DFT results

We ran MS-PBEl on ordered Mg0.2Cd0.4Hg0.4Se (I-4m2) (remark: doubtful: it includes the strain energy of another functional's geometry) and found that its enthalpy of formation is -0.6 eV per atom.
We ran r²SCAN on Fe5Mn3 (I4/mmm) and found that its electronic density of states near the Fermi level (within about 0.2 eV) is 0.659 states/eV per atom, its spin polarization near E_F is -0.40 %, its VRH shear modulus G is 89.25 GPa, its modulus of elasticity (Hill average) is 224.2 GPa, its elastic stiffness coefficient c11 is 297.3 GPa and its elastic stiffness coefficient c12 is 48.69 GPa.
We ran BLYP on B1 TiC and found that its compression modulus is 229 GPa. In experiments on it, the bulk modulus is 242 GPa (rock-salt).
When Pb5Si4C3 (Pm) is calculated with TM (remark: doubtful: it includes the strain energy of another functional's geometry), the enthalpy of formation is 0.7 eV per atom.
When NbW2Mo4 (C2/m) is calculated with r²SCAN, the volume per atom is 16 Å³/atom.
When C18H10Cl2O2S2 (P21/c) is calculated with HSE06+D3, the lattice constant a is 4.769 Å, the length of lattice vector b is 16.00 Å, the cell parameter along the c axis is 10.27 Å, the density ρ is 1.674 g cm⁻³, the mean distance to the closest neighbouring atom is 1.264 Å and the β angle of the conventional unit cell is 95.11 deg. As measured, it has a = 4.646, b = 15.943, c = 10.191 Å (single crystal, 130 K, single-crystal X-ray diffraction, on the paper's own axes).
When Y3Cd4Al2 (C2/m) is calculated with HSE, the calculated band gap is 0.0 eV.
We ran r²SCAN on ordered InP0.5As0.5 (Pm) (+1.6% isotropic strain within the (001) plane) and found that its E_strained − E_unstrained is 5.618 meV/atom and its average in-plane normal stress (+ tensile, − compressive) is 2.027 GPa.
We ran GGA-PBEsol on ordered IrAl0.5Ga0.5 (Fm-3m) and found that its compression modulus is 251 GPa.
When ordered HgS0.25Se0.5Te0.25 (P4mm) is calculated with PET-MAD-S 1.6 (machine-learned potential) (remark: without LO-TO splitting), the highest-frequency Γ mode without LO–TO splitting is 203 cm^-1.
When Ga5P2AsSb2 (I-4m2) is calculated with HSE (remark: doubtful: it includes the strain energy of another functional's geometry), the enthalpy of formation is -0.3 eV per atom.
When FeRh2Al (P4/mmm) is calculated with WC, the electronic density of states near the Fermi level (within about 0.2 eV) is 0.668 states/eV per atom, the avg. Fermi velocity v_F is 2.953 10⁵ m/s, the spin polarization near E_F is -73.61 %, the largest on-site spin moment is 3.076 Bohr magnetons, the E_MCA (positive: easy axis, negative: easy plane) is 0.009 meV/atom and the magnetocrystalline anisotropy energy density (positive for an easy axis) is 0.116 MJ/m³.
When Ru3Co2Al5 (R-3m) is calculated with BEEF-vdW, the electronic density of states near the Fermi level (within about 0.2 eV) is 0.636 states/eV per atom.
We ran rev-vdW-DF2 on As2S2Se (R3m) (lattice fixed to that of Sb2S2Se) and found that its calculated lowest direct bandgap is 0.523 eV.
We ran r2SCAN-L on KRbLiHgF6 (P42/mmc) and found that its calculated band gap is 0.0 eV.
We ran SevenNet-l3i5 (machine-learned potential) on Tl4WO5 (I4) (remark: doubtful) and found that its elastic stiffness coefficient c44 is 15.64 GPa, its Poisson's ratio (Voigt–Reuss–Hill average) is 0.247, its longitudinal sound speed in the polycrystalline material is 2.345 km/s, its shear sound speed (polycrystalline) is 1.360 km/s and its Debye temperature from elastic constants is 167.1 K.
When Al2Se3 (Pna21) is calculated with GGA-PBEsol, the onset of the high-absorption region (α ≥ 10/μm) is 2.316 eV, the optical reflectance for 589 nm light is 31.49 %, the 589 nm refractive index is 3.515, the absorption index k at 589 nm is 0.371, the 193 nm refractive index is 2.040 and the absorption index k at 193 nm is 2.451.
When ordered Mg0.5Hg0.5S0.75Se0.25 (Cmm2) is calculated with r²SCAN, the VRH shear modulus G is 16.29 GPa, the modulus of elasticity (Hill average) is 44.55 GPa, the Poisson's ratio (Voigt–Reuss–Hill average) is 0.367, the longitudinal sound speed in the polycrystalline material is 3.887 km/s and the shear sound speed (polycrystalline) is 1.781 km/s.
We ran HSE on CaSi4O4 (I41/amd) and found that its calculated lowest direct bandgap is 1.617 eV.
We ran rMS-RPBEl on InMgSb (R3m) (-1.2% biaxial strain in the (0001) plane) and found that its electronic density of states near the Fermi level (within about 0.2 eV) is 0.329 states/eV per atom.
We ran GGA-PBEsol on ZnInF6 (R-3) (+2.4% uniaxial strain along [0001], other dimensions held) and found that its electronic density of states near the Fermi level (within about 0.2 eV) is 1.071 states/eV per atom, its E_strained − E_unstrained is 0.642 meV/atom and its longitudinal stress in uniaxial tension (+) or compression (−) is 1.518 GPa.
When Sc10Sb3As5Te2 (Amm2) is calculated with GGA-PBEsol, the enthalpy of formation is -1.2 eV per atom.
When Co6HfTaTiSi6 (Fmm2) is calculated with HSE, the calculated band gap is 0.0 eV.
We ran r2SCAN+rVV10 on YInHf2O7 (Imma) and found that its effective mass of electrons is 0.34 m_e.
When NbW6Al (P4/mmm) (+0.8% isotropic strain within the (001) plane) is calculated with PBEsol+DMFT, the maximum dynamically screened moment of a d shell in the paramagnetic state is 0.057 Bohr magnetons, the max. d-shell μ_inst is 1.692 Bohr magnetons and the quasiparticle mass renormalisation is 1.008.
When ZrCoSi (P63mc) is calculated with r²SCAN, the electronic density of states near the Fermi level (within about 0.2 eV) is 0.774 states/eV per atom.
We ran BLYP on La2MnZnAs2S2 (P-4m2) and found that its largest on-site spin moment is 3.644 Bohr magnetons.
We ran r²SCAN on In2GaSb3 (C2/m) (ordered variant in C2/m) and found that its enthalpy of formation is 0.0 eV per atom.
When Pb3Hg3S2Se4 (P-3m1) is calculated with PBE0, the volume per atom is 25 Å³/atom.
We ran vdW-DF-C09 on ordered VS0.5Se1.5 (Pmm2) and found that its electronic density of states near the Fermi level (within about 0.4 eV) is 0.479 states/eV per atom, its spin polarization near E_F is -23.02 % and its largest on-site spin moment is 0.963 Bohr magnetons.
When Zr2Nb2Ge3 (C2/m) (+2.25% biaxial strain in the (001) plane) is calculated with LDA, the electronic density of states near the Fermi level (within about 0.2 eV) is 0.466 states/eV per atom.
When Ag2CuAsS4 (Aem2) is calculated with MACE-MPA-0 (machine-learned potential), the highest Γ-point phonon frequency of the simulation cell is 307.9 cm^-1 and the ΔE vs. I-4 order is 63.77 meV/atom.